Task: estimate the HSE06 result for tetragonal Ga1 Ti1 Zn2 (space group P4/mmm).
Answer: cell volume per atom 14.9 A^3/atom

Task: estimate the rVV10 result for orthorhombic Au1 F2 (space group Cmce) (-2% axial strain in the [001] direction).
Answer: cell volume per atom 15.7 A^3/atom

Q: What does HSEsol give for tetragonal Ga1 La1 Li2 O4 (space group I-42m)?
A: The cell volume per atom is 11.2 A^3/atom.

Task: estimate the optB88-vdW result for CaScSe2 (space group P4/mmm).
Answer: cell volume per atom 23.1 A^3/atom

Q: What does PBEsol give for orthorhombic Hf3 N4 Ta1 (space group Pmm2) (+2.25% axial strain in the [100] direction)?
A: The cell volume per atom is 11.3 A^3/atom.

Task: estimate the PET-MAD-S 1.6 (machine-learned potential) result for orthorhombic ordered Mg0.75Zn0.25O (space group Cmmm) (at a pressure of 6 GPa).
Answer: cell volume per atom 9.1 A^3/atom

Task: estimate the PBEsol result for trigonal Ba3 Hf2 O9 Sn1 (space group P-3m1).
Answer: cell volume per atom 14.2 A^3/atom

Task: estimate the r²SCAN result for tetragonal Ba1 In2 Y1 (space group P4/mmm).
Answer: cell volume per atom 32.0 A^3/atom

Task: estimate the PET-OMat-S (machine-learned potential) result for Nb2TaRh (space group P4/mmm).
Answer: cell volume per atom 17.3 A^3/atom

Task: estimate the r²SCAN result for CsRbKSb (space group F-43m).
Answer: cell volume per atom 42.5 A^3/atom

Experiment gives Sc (P63/mmc) a volume of 25.00 Å³/atom (diffraction).
Task: estimate the HISS result for α-Sc.
Answer: cell volume per atom 25.7 A^3/atom

Task: estimate the r2SCAN+D3(BJ) result for monoclinic Mg1 O3 Sn1 (space group P21/m).
Answer: cell volume per atom 13.6 A^3/atom

Q: What does PET-OMAD-S+D3(BJ) (machine-learned potential) give for In3Ga2Al2P7 (space group R3m)?
A: The cell volume per atom is 21.8 A^3/atom.

Task: estimate the optB88-vdW result for trigonal Hf1 Mo4 Ta1 (space group P-3m1).
Answer: cell volume per atom 16.8 A^3/atom

Q: What does LDA give for zincblende BeSe (space group F-43m)?
A: The cell volume per atom is 16.4 A^3/atom.

Q: What does HISS give for orthorhombic Ag4 Al3 In1 Sc4 (space group Imm2)?
A: The cell volume per atom is 19.5 A^3/atom.

Task: estimate the r²SCAN result for rhombohedral Ag1 O2 Pd1 (space group R-3m).
Answer: cell volume per atom 13.5 A^3/atom

Task: estimate the rSCAN result for HgMg3S4 (space group P-4m2).
Answer: cell volume per atom 23.3 A^3/atom

Task: estimate the PBEsol result for Rb2LiBi (space group Cmcm).
Answer: cell volume per atom 40.1 A^3/atom

Experiment gives BP (F-43m) a volume of 11.77 Å³/atom (diffraction).
Q: What does SOGGA give for zincblende BP?
A: The cell volume per atom is 11.5 A^3/atom.

Task: estimate the optB88-vdW result for tetragonal Cu1 Ga1 Ni1 Pd1 (space group I-4m2).
Answer: cell volume per atom 13.1 A^3/atom

Q: What does rev-vdW-DF2 give for hexagonal Cu3 Ir2 Pt1 (space group P-6m2) ((0001)-plane biaxial strain: +0.75%)?
A: The cell volume per atom is 13.6 A^3/atom.

Q: What does HSE06 give for RbLiCd3O4 (space group Cm)?
A: The cell volume per atom is 15.6 A^3/atom.

Q: What does PBEsol give for monoclinic ordered Sc0.5In0.5N (space group C2/m) (-1.2% axial strain in the [001] direction)?
A: The cell volume per atom is 11.8 A^3/atom.

Task: estimate the PBEsol result for RbNaPtC2 (space group P3m1).
Answer: cell volume per atom 22.8 A^3/atom

Task: estimate the LDA result for tetragonal As2 Sc3 Zr1 (space group P-4m2).
Answer: cell volume per atom 18.8 A^3/atom

Task: estimate the r²SCAN result for LaLiZn2Al (space group Imm2).
Answer: cell volume per atom 20.3 A^3/atom

Q: What does HSE06+D3(BJ) give for monoclinic C2 F4 Lu3 Sc1 (space group Cm)?
A: The cell volume per atom is 14.1 A^3/atom.

Q: What does r²SCAN give for orthorhombic Ca1 O8 Te1 Zr2 (space group Cmmm) ((001)-plane biaxial strain: +1.5%)?
A: The cell volume per atom is 13.1 A^3/atom.

Q: What does PBEsol give for orthorhombic Ir2 O8 Ti1 V1 (space group Immm)?
A: The cell volume per atom is 10.3 A^3/atom.

Q: What does HSE06+D3(BJ) give for triclinic Br2 Cl1 Ga1 (space group P1)?
A: The cell volume per atom is 25.6 A^3/atom.

Q: What does PET-MAD-S 1.6 (machine-learned potential) give for cubic Ba1 F6 Fr2 Sr1 (space group Fm-3m)?
A: The cell volume per atom is 24.2 A^3/atom.